Calculated properties

Calculations on WNb (space group P4/mmm) (in the unit cell of NbRu) with rSCAN yield a density of electronic states g(E) within roughly 0.2 eV on either side of the Fermi level of 0.523 states/eV per atom and a mean Fermi speed of 9.271 10⁵ m/s. With AM05, we obtain for LaLuAl2O6 (space group I-42m) (+1.5% biaxial strain in the (001) plane) a theoretical minimum direct band gap of 3.938 eV. With r²SCAN, we obtain for ZnCoRuSi (space group F-43m) (external pressure of 6 GPa) a net magnetic moment μ of 0.60 μB/atom. Calculations on Co3Li4OF8 (space group Cm) ((100) in-plane biaxial strain of +2%, no out-of-plane cell relaxation) with WC yield a net magnetic moment μ of 0.56 μB/atom. Calculations on K3SbCl6 (space group Fm-3m) with r²SCAN yield a volume of 34.2 Å³ per atom. With PBE, we obtain for gadolinia (space group P-4m2) (remark: doubtful: it includes the strain energy of another functional's geometry) an E − E(C2/m) of 177.2 meV atom⁻¹. With WC, we obtain for NiAu2Fe (space group P4/mmm) a volume of 14.3 Å³ per atom. Calculations on Al3Ag2Co2 (space group Cm) (uniaxial [001] strain of +1%) with EAM (force field) (remark: doubtful: it relaxed to a cell whose proportions differ from the given one's by over 8%) yield a volume of 15.2 Å³ per atom. With r²SCAN, we obtain for ZrW3TiC5 (space group R3m) (+2.4% biaxial strain in the (0001) plane) a density of electronic states g(E) within roughly 0.2 eV on either side of the Fermi level of 0.377 states/eV per atom. Calculations on Li2ZrMoO6 (space group R3) with HSE06@PBE yield a theoretical minimum direct band gap of 4.547 eV. Calculations on A7 antimony (-1.5% equibiaxial strain in (0001)) with revPBE+D3(BJ) yield a mean Fermi speed of 6.293 10⁵ m/s, an E(ε) − E(0) of 3.812 meV atom⁻¹ and a half-trace of the in-plane stress tensor (compression negative) of -1.070 GPa. Calculations on SrAg4CS (space group P-6m2) with PBE+D3(BJ) yield a theoretical bandgap of 0.00 eV. With LDA, we obtain for VFeCoGe (space group F-43m) a density of electronic states g(E) within roughly 0.2 eV on either side of the Fermi level of 0.632 states/eV per atom, a mean Fermi speed of 1.753 10⁵ m/s, a degree of spin polarisation around E_F of 73.35 % and a largest single-site spin moment (m_max) of 0.995 μ_B. With PET-OMat-S (machine-learned potential), we obtain for AlYN2 (space group P4/mmm) (in the unit cell of YScN2) a G_Hill of 105.9 GPa, an E_Hill of 248.5 GPa, an elastic stiffness coefficient c11 of 297.4 GPa, an elastic stiffness coefficient c12 of 6.46 GPa, an elastic stiffness coefficient c13 of 77.63 GPa and an elastic stiffness coefficient c33 of 222.6 GPa. Calculations on monoclinic cesium bisulfate (uniaxial [100] strain of -0.8%) with PBEsol yield a cell length a of 8.119 Å, a unit-cell parameter b of 5.814 Å, a unit-cell edge length c of 11.04 Å, a crystallographic density D_x of 3.374 g cm⁻³, an average distance from each atom to its closest neighbor of 1.572 Å and a shortest H–X distance (X in the first shell) of 1.076 Å. Experiment gives CsHSO4 (P21/c) a = 8.214, b = 5.809, c = 10.984 Å (296 K, X-ray diffraction, on the paper's own axes). Experiment gives unstrained CsHSO4 (P21/c) a density of 3.352 g/cm³ (289 K). Calculations on Os4RuPd (space group Cmme) with MACE-MPA-0 (machine-learned potential) yield a lowest q = 0 optical phonon frequency ν_opt (minus sign if imaginary) of -201.1 cm^-1. With MACE-MPA-0 (machine-learned potential), we obtain for NbTaSe5 (space group I4mm) a volume of 40.5 Å³ per atom. Calculations on Sc2InGaO6 (space group R3) (-1.5% biaxial strain in the (0001) plane) with PBE yield a theoretical minimum direct band gap of 4.037 eV. With MACE-MPA-0+D3(BJ) (machine-learned potential), we obtain for TaNaSO2 (space group P4/mmm) a bulk modulus K of 142 GPa. With PET-MAD-S 1.6 (machine-learned potential), we obtain for ordered MgS0.5Se0.5 (space group P-4m2) (remark: without LO-TO splitting) a highest phonon wavenumber at q = 0 (without LO–TO splitting) of 330 cm^-1. With HSE06, we obtain for a nanosheet of gallium(II) telluride an ionization potential of 5.71 eV. With EAM (force field), we obtain for PtCu2Co2 (space group R3m) a lowest q = 0 optical phonon frequency ν_opt (minus sign if imaginary) of 51.33 cm^-1. Calculations on MoCoSi4 (space group R-3m) (at 1.5 GPa) with PBEsol yield a density of electronic states g(E) within roughly 0.2 eV on either side of the Fermi level of 0.409 states/eV per atom. With PBE, we obtain for ordered NbAs0.25P0.75 (space group Cm) (+1.6% equibiaxial strain in (100)) a cell length a of 11.84 Å, a unit-cell parameter b of 3.415 Å, a unit-cell edge length c of 6.898 Å, a crystallographic density D_x of 6.715 g cm⁻³, an average distance from each atom to its closest neighbor of 2.561 Å and a shortest P–X distance (X in the first shell) of 2.547 Å.